TaAs in I41md, -2.25% biaxial strain in the (001) plane / DFT (LDA) (remark: without LO-TO splitting) / highest zone-center phonon 279 cm⁻¹; vs measured: TaAs (I41md): highest zone-centre phonon 261 cm⁻¹ (at room temperature, by polarised Raman scattering, on a single crystal)
TiSi6C7 in R3m, -0.75% uniaxial strain along [0001] / DFT-PBEsol / lattice constant a 3.107 Å / lattice constant c 53.43 Å / density 3.351 g/cm³ / mean distance to the nearest neighbour 1.890 Å / shortest distance from C to its first shell of neighbours 1.869 Å / longest distance from C to its first shell of neighbours 2.042 Å
tetragonal TiBaO3 in P4mm, -1% uniaxial strain along [001] / rigid-ion Morse (force field) (remark: doubtful) / volume 12.8 Å³ per atom; vs measured: unstrained TiBaO3 (P4mm): volume 12.85 Å³/atom (diffraction)
Ge5Si in P3m1, +1.5% biaxial strain in the (11-20) plane / Tersoff (force field) / energy relative to the unstrained cell 5.473 meV/atom / mean in-plane stress, positive in tension 2.569 GPa
TiCaO3 in Amm2 / DFT-PBE / volume 12.0 Å³ per atom; vs measured: TiCaO3 (Pnma): volume 11.17 Å³/atom (298 K, diffraction)
PbFe2BaO6 in P4/mmm / HSE03 / magnetic moment 0.80 μB per atom
Zn4GeSi3N8 in P-4 / PBE0@PBE / computed smallest direct gap 5.168 eV
Zr2HfN3 in C2/c / SevenNet-l3i5 (machine-learned potential) / transverse speed of sound in a polycrystal 3.637 km/s / elastic Debye temperature 526.8 K